Computed values

We ran LDA on Ga3P2As (P3m1, No. 156) and found that its volume is 20.4 Å³ per atom.

When a silicon-for-antimony substitution in K2Sb2Al2O7 (P-3m1, No. 164) (1 of 4 replaced) is calculated with PBEsol, the calculated largest energy gap near the Fermi level is 1.230 eV and the calculated HOMO-LUMO energy gap ΔE_HL is 1.230 eV.

We ran revPBE on Al5W (P6322, No. 182) and found that its DOS near E_F (about ±0.4 eV) is 0.178 states/eV per atom.

We ran PBE+D3 on a neutral Li-on-Sn antisite (site 1 of 2) in LiAlSn2O6 (R3) (40-atom cell) and found that its calculated largest energy gap near the Fermi level is 2.700 eV and its calculated HOMO-LUMO energy gap ΔE_HL is 0.000 eV.

We ran PBE+D3(BJ) on WTeSe (Pm, No. 6) and found that its heat of formation is -0.27 eV atom⁻¹.

We ran PBE0 on ordered Mg0.25Zn0.75O (Pm, No. 6) and found that its calculated largest energy gap near the Fermi level is 3.645 eV and its calculated HOMO-LUMO energy gap ΔE_HL is 3.645 eV. When Mg0.25Zn0.75O (alloy, P63mc) is measured, the band gap is 3.83 eV (film, optical absorption).

We ran r²SCAN on a neutral Si vacancy (site 2 of 2) in NbSi2C3 (P3m1) (24-atom cell) and found that its DOS near E_F (about ±0.4 eV) is 0.240 states/eV per atom.

We ran PBE on the (100) surface of Pt2InAs (Pmn21) (7.4 Å film) and found that its DOS near E_F (about ±0.2 eV) is 0.380 states/eV per atom.

We ran PBEsol on a sheet of Y4ClF3 (remark: doubtful: it includes the strain energy of another functional's geometry) and found that its E_mix (reference: YCl and YF sheets of the same type) is -30.60 meV/atom.

We ran r²SCAN on the (111) surface of dipotassium sulfide (K2S) (Fm-3m, No. 225) (slab thickness = 17.2 Å) and found that its calculated band-gap energy is 2.57 eV.

When CdZnMg8O10 (P2/m, No. 10) is calculated with MACE-MPA-0 (machine-learned potential), the bulk modulus K is 148 GPa.

When TiCs2PCl (P-6m2, No. 187) is calculated with r²SCAN, the DOS near E_F (about ±0.4 eV) is 0.536 states/eV per atom, the spin polarisation of the electronic states near the Fermi level is 74.26 % and the maximum local spin moment is 1.322 μB.

We ran PBE+D3(BJ) on 1T-hafnium(IV) sulfide and found that its volume is 21.5 Å³ per atom.

When Pd2Co3 (C2/m, No. 12) is calculated with SevenNet-0 (machine-learned potential), the Voigt–Reuss–Hill shear modulus is 38.86 GPa, the VRH Young's modulus is 108.3 GPa, the Hill-averaged Poisson ratio is 0.393, the longitudinal sound velocity v_l (polycrystalline) is 4.715 km s⁻¹, the S-wave velocity of the polycrystalline material is 1.976 km s⁻¹ and the Debye temperature from elastic constants is 283.0 K.

We ran PBEsol on a neutral N vacancy (next to 6 Nb) in TaNb3N4 (P-6m2) (32-atom cell, from the pure elements) and found that its defect formation enthalpy ΔH_f is 3.25 eV.

We ran WC on the (001) surface of PtSn4 (Ccce) (9.8 Å film) (remark: doubtful: it includes the strain energy of another functional's geometry) and found that its surface formation energy is 0.86 J/m^2.